DFT results

Task: estimate the HSE06@PBE result for a 2D slab of ordered GaTe0.5Se0.5 (parallel bilayer, Te-on-Se stacking).
Answer: computed band-gap energy 1.60 eV

In the lab, GeO2 (rutile, P42/mnm) shows a band gap of 4.68 eV (10 K, optical absorption).
Task: estimate the DFT-HSE06 result for ideal β-cristobalite GeO2.
Answer: computed band-gap energy 5.18 eV

Q: What does HSE06@PBE give for a 2D slab of WSSe (parallel bilayer, Se-on-S stacking)?
A: The computed band-gap energy is 1.66 eV.

Task: estimate the SCAN result for Si3GeSn2 [I-4m2].
Answer: computed band-gap energy 0.48 eV

Q: What does r2SCAN+D3(BJ) give for a 2D slab of BiSbSe2Te?
A: The computed band-gap energy is 1.19 eV.

Task: estimate the PBE+D3(BJ) result for a 2D slab of InTe (double layer, interlayer rotation 180°, Te–Te eclipsed across the interface).
Answer: computed band-gap energy 1.27 eV

Q: What does DFT-HSE06 give for a 2D slab of BiSbSeTe2 (parallel bilayer, Te-on-Se stacking)?
A: The computed band-gap energy is 0.68 eV.

Q: What does DFT (LDA) give for a 2D slab of SnZnTe2 (double layer, 180° relative rotation, Te facing a hollow of the other layer)?
A: The computed band-gap energy is 0.29 eV.